{"formula": "(11-20) ordered Mg0.5Zn0.5O surface", "sg": "R-3m", "case": "slab thickness = 6.1 Å", "xc": "PBE", "electron affinity [eV]": 3.91}
{"formula": "Ga2TeSe", "sg": "R3m", "case": "sheet, 2 layers", "xc": "revPBE+D3(BJ)", "cleavage energy Ecl [J/m2]": 0.51}
{"formula": "TiNbRu4Al2", "sg": "R-3m", "case": "(10-10) surface, 6.2 Å film", "xc": "r2SCAN", "remark": "doubtful: it includes the strain energy of another functional's geometry", "surface formation energy [J/m2]": 2.96}
{"formula": "Mg3Zn4S3Se4", "sg": "Imm2", "case": "P substituting for Se (site 4 of 4), 12.5% P", "xc": "PBEsol", "cell length a [angstrom]": 3.936, "lattice parameter b [angstrom]": 3.938, "c [angstrom]": 40.19, "⟨dNN⟩ (dopant site, 4-fold coordination) [angstrom]": 2.330, "relative change in volume per atom [%]": -0.988}
{"formula": "Sc2Bi2As3I3", "sg": "C2/m", "xc": "PBE+D3(BJ)", "formation energy [eV/atom]": -0.79}
{"formula": "ordered BiSbSe1.5Te1.5", "sg": "Pm", "case": "two-dimensional (2D) nanosheet, 2-layer", "xc": "r2SCAN+rVV10", "remark": "doubtful", "electron affinity [eV]": 4.70}
{"formula": "TaNbO5", "sg": "Pm", "case": "neutral niobium monovacancy, 28-site supercell", "xc": "PBEsol", "remark": "doubtful: the moment doesn't fit the electron count, so bands are partly filled on this k-mesh", "total magnetic moment per cell [Bohr magnetons]": 0.558, "highest spin moment of any atom [Bohr magnetons]": 0.289}
{"formula": "skippenite (Bi2Se2Te)", "xc": "rev-vdW-DF2", "volume per atom [Å³ per atom]": 31.6, "observed": "volume = 29.43 Å³/atom (diffraction)"}
{"formula": "LiTi2O4", "sg": "I41/amd", "case": "neutral lithium monovacancy, 28-site supercell", "xc": "PBEsol", "D(E) averaged from about 0.4 eV below to about 0.4 eV above EF [states/eV per atom]": 0.287}
{"formula": "Mg2SSe", "sg": "P3m1", "case": "(11-20) surface, 6.2 Å film", "xc": "HSE06@PBE", "calculated min. direct gap [eV]": 3.891}
{"formula": "ordered In0.5Al0.5Te", "case": "two-dimensional (2D) nanosheet", "xc": "PET-OMat-S+D3(BJ) (machine-learned potential)", "average in-plane Young's modulus Y2D [N/m]": 47.32}
{"formula": "(110) face-centered cubic gold surface", "case": "slab thickness = 22.9 Å", "xc": "LDA", "average nearest-neighbor distance [angstrom]": 2.821, "slab thickness d between the centres of the outermost atoms [angstrom]": 21.25, "minimum nearest-neighbour distance [angstrom]": 2.770}